DFT results

| compound | space group | system | functional | result | expt. |
|---|---|---|---|---|---|
| orthorhombic ordered Mg0.5Zn0.5Te | Pmc2_1 | -2.4% (100) biaxial strain | DFT (r2SCAN) | energy relative to the unstrained cell 8.363 meV/atom; mean in-plane stress, positive in tension -1.757 GPa | - |
| rhombohedral Al3B2P3As2 | R3m | - | HSEsol | elastic constant C13 53.84 GPa; elastic constant C33 251.5 GPa; elastic constant C44 51.93 GPa; Poisson's ratio (Hill average) 0.248; Vickers hardness (empirical estimate) 9.500 GPa; longitudinal speed of sound in a polycrystal 7.556 km/s | - |
| BiSb3Te6 | Cm | - | rVV10 | lattice constant a 22.57 Å; lattice constant b 4.381 Å; lattice constant c 7.597 Å; density 6.290 g/cm³; mean distance to the nearest neighbour 3.080 Å; β of the conventional cell 109.6 ° | - |
| rhombohedral Al3B2N5 | R3m | - | DFT-PBEsol | calculated smallest direct gap 3.823 eV | - |
| monoclinic BaSrPb4Te6 | C2/m | -2.4% axial strain in the [010] direction | PET-OMAD-S (machine-learned potential) | energy relative to the unstrained cell 2.178 meV/atom; uniaxial stress, positive in tension -0.777 GPa | - |
| monoclinic Li5TlO4 | P2/m | - | WC | volume 9.9 Å³/atom | Li5TlO4 (P42/nmc): volume 10.34 Å³/atom (diffraction) |
| theta-alumina | C2/m | at 3 GPa | DFT-PBEsol | lowest optical phonon at the zone centre (negative if imaginary) 185.8 cm⁻¹; mean lattice thermal conductivity at 300 K 38.34 W/(m K); mean lattice thermal conductivity at 300 K with a single isotope of each element 38.41 W/(m K) | Al2O3 (alumina) at ambient pressure: thermal conductivity 35 W/(m K) |
| monoclinic TiSe2Br2 | C2/m | - | r²SCAN+rVV10 | hole mass (harmonic mean over directions) 2.284 m_e | - |